Calculated properties

DFT (PBEsol) predicts that V3Sb2Se3 (P-62m) (+2.4% uniaxial strain along [0001]) has a unit-cell edge length a of 7.134 Å, a length of lattice vector c of 3.579 Å, a ρ of 6.665 g/cm³, a mean nearest-neighbour distance of 2.552 Å, a shortest Se–neighbor distance in the first coordination shell of 2.456 Å and a longest Se–neighbour distance in the first coordination sphere of 2.474 Å. DFT (PBE) gives hafnium titanate (P$\bar{4}$2$_1$m, no. 113) a unit-cell edge length a of 4.755 Å, a length of lattice vector c of 6.201 Å, a ρ of 6.877 g/cm³, a mean nearest-neighbour distance of 1.986 Å, a shortest O–neighbor distance in the first coordination shell of 1.950 Å and a longest O–neighbour distance in the first coordination sphere of 2.092 Å. Experiment gives HfTiO4 (Pbcn) a density of 7.21 g/cm³. PBE+D3(BJ) predicts that ReSSe (P$\bar{6}$m2, no. 187) has a unit-cell edge length a of 3.157 Å, a length of lattice vector c of 12.38 Å, a ρ of 9.239 g/cm³ and a mean nearest-neighbour distance of 2.466 Å. PBE+D3(BJ) predicts that Ta$_2$Se (P4/nmm, no. 129) has a unit-cell edge length a of 3.364 Å, a length of lattice vector c of 9.645 Å, a ρ of 13.42 g/cm³ and a mean nearest-neighbour distance of 2.715 Å. Measurements on Ta2Se (P4/nmm) find a = 3.375, c = 9.832 Å (diffraction). PBE+U predicts that Cr$_2$Sb$_3$Nb$_3$O$_{14}$ (R$\bar{3}$m, no. 166) has a unit-cell edge length a of 7.051 Å and a length of lattice vector c of 18.44 Å. DFT (r2SCAN) gives NbTaO$_5$ (Pmc2$_1$, no. 26) (under biaxial strain of +3% in the (010) plane) a unit-cell edge length a of 3.663 Å, a b-axis lattice constant of 12.15 Å, a length of lattice vector c of 5.741 Å, a ρ of 4.601 g/cm³, a mean nearest-neighbour distance of 1.857 Å and a shortest O–neighbor distance in the first coordination shell of 1.793 Å. DFT (PBE) predicts that GaAl$_3$P$_4$ (P$\bar{4}$3m, no. 215) (under biaxial strain of +1.6% in the (111) plane) has a unit-cell edge length a of 5.550 Å, a ρ of 2.668 g/cm³, a mean nearest-neighbour distance of 2.386 Å, a shortest P–neighbor distance in the first coordination shell of 2.383 Å, a longest P–neighbour distance in the first coordination sphere of 2.417 Å and an out-of-plane strain ε$_⊥$ for the (111) orientation of -0.761 %. DFT (PBE) predicts that an ultrathin sheet of Bi$_3$SbTe$_6$ (uniaxial ε = +1.2% along the shortest lattice translation) has a unit-cell edge length a of 4.441 Å, a b-axis lattice constant of 7.592 Å, a mean nearest-neighbour distance of 3.081 Å, a vertical distance between the top and bottom atoms of 7.513 Å, a shortest Te–neighbor distance in the first coordination shell of 2.971 Å and a longest Te–neighbour distance in the first coordination sphere of 3.301 Å.